Computed values

Q: What does SG4 give for In_Al (site 1 of 2) in Zr2Al4C5 [C2/m] (1 in every 12 substituted)?
A: The substitution energy is 2.86 eV.

Task: estimate the r2SCAN meta-GGA result for La4Al3GaO12 [P-1].
Answer: highest zone-centre vibration of the computed cell 757.9 cm⁻¹

Q: What does DFT (PBEsol) give for ordered Hf0.75Zr0.25O2 [P-42m] (remark: doubtful: the cell and its end members may not have kept one structure)?
A: The energy of mixing from ZrO2 and HfO2 in the P4/nbm structure is 0.767 meV/atom.

Task: estimate the r2SCAN meta-GGA result for a (110)-oriented surface of Au5La4Ca [P4/mmm] (10.4 Å thin film).
Answer: work function 2.81 eV

Q: What does TASK give for the (010) surface of CaZrO3 [Cmcm] (20.7 Å film)?
A: The ionization potential is 2.72 eV.

Experiment gives KAgSe (P4/nmm) a volume of 25.84 Å³/atom (diffraction).
Task: estimate the r2SCAN meta-GGA result for KAgSe [P4/nmm].
Answer: volume 26.1 Å³/atom

Task: estimate the DFT (PBEsol) result for C substituting for N (site 7 of 8) in Ti5Cr3N8 [P4mm] (12.5% C).
Answer: density of states within about 0.4 eV of the Fermi level 0.526 states/eV per atom, spin polarisation near the Fermi level 6.78 %, net spin moment of the cell 4.716 μB and largest spin moment on one atom 1.962 μB

Task: estimate the r²SCAN+rVV10 result for a (11-20)-oriented surface of Cu5Ni2Co [R3m] (5.0 Å thin film).
Answer: density of states within about 0.2 eV of the Fermi level 0.592 states/eV per atom, spin polarisation near the Fermi level -31.97 % and largest spin moment on one atom 2.103 μB

Task: estimate the HSE06 hybrid DFT result for Sn_Sb in GaIn3As2Sb2 [Pmm2] (1 in every 8 substituted).
Answer: computed gap between filled and empty levels 0.000 eV

Task: estimate the BEEF-vdW result for Pt_Cu (site 1 of 3) in AlCu3Ca4 [Pmm2] (1 in every 12 substituted) (remark: doubtful: it includes the strain energy of another functional's geometry).
Answer: substitution energy -1.79 eV

Q: What does rev-vdW-DF2 give for the (010) surface of Sr2Cu2HfSe5 [C2/m] (4.0 Å film) (remark: doubtful: it includes the strain energy of another functional's geometry)?
A: The surface energy is 0.52 J/m2.

Q: What does r2SCAN meta-GGA give for a (0001)-oriented surface of RhRu [P-3m1] (17.1 Å thin film)?
A: The mean distance to the nearest neighbour is 2.616 Å, the distance between the film's outermost nuclei is 14.90 Å and the shortest distance between two atoms is 2.590 Å.

Task: estimate the HSE12 result for a (100)-oriented surface of PtTe5 [Cmmm] (8.2 Å thin film) (remark: doubtful: it includes the strain energy of another functional's geometry).
Answer: surface energy 0.61 J/m2

Q: What does DFT (PBEsol) give for a (100)-oriented surface of Ge5Si [C2/m] (11.9-Å-thick slab passivated with hydrogen)?
A: The computed band gap is 0.78 eV.

Task: estimate the DFT-LDA result for Al5In [P4/mmm].
Answer: density of states within about 0.4 eV of the Fermi level 0.444 states/eV per atom

Task: estimate the r2SCAN meta-GGA result for Ag3Ti3Hf3Hg2Mg [Cmm2].
Answer: bulk modulus 104 GPa

Q: What does DFT (PBEsol) give for Te_As in Mn2BaPAs [I4mm] (1 in every 5 substituted) (remark: doubtful: it relaxed to a cell whose proportions differ from the given one's by over 8%)?
A: The density of states within about 0.4 eV of the Fermi level is 0.717 states/eV per atom, the spin polarisation near the Fermi level is -24.38 %, the net spin moment of the cell is 15.39 μB and the largest spin moment on one atom is 1.637 μB.

Task: estimate the DFT (PBEsol) result for O_i^{×} in Al6InScN8 [P3m1] (relative to the pure elements, supercell of 48 atoms).
Answer: formation energy 0.10 eV

Q: What does DFT (PBEsol) give for a (110)-oriented surface of V5Ti [C2/m] (10.9 Å thin film)?
A: The computed band gap is 0.00 eV.

Q: What does r²SCAN+rVV10 give for a (001)-oriented surface of Ni2SeTe2 [P-1] (5.0 Å thin film)?
A: The density of states within about 0.2 eV of the Fermi level is 0.874 states/eV per atom.

Task: estimate the r2SCAN meta-GGA result for a neutral N vacancy (site 3 of 5) in CsSrN9 [C2/c] (44-atom cell).
Answer: net spin moment of the cell 1 μB and largest spin moment on one atom 0.171 μB

Measurements on SiO2 (P43212) find a = 7.456, c = 8.604 Å (keatite, tetragonal).
Task: estimate the r2SCAN meta-GGA result for keatite (silica).
Answer: lattice constant a 7.517 Å and lattice constant c 8.855 Å

Task: estimate the SevenNet-0+D3(BJ) (machine-learned potential) result for Bi substituting for Ca (12-fold site) in Ca2AsH [Cmcm] (1 in 16).
Answer: substitution energy 2.01 eV

Task: estimate the r2SCAN meta-GGA result for Hf_Nb^{×} in Nb2Hf2CN3 [P4/mmm] (relative to the pure elements, supercell of 32 atoms).
Answer: formation energy -1.52 eV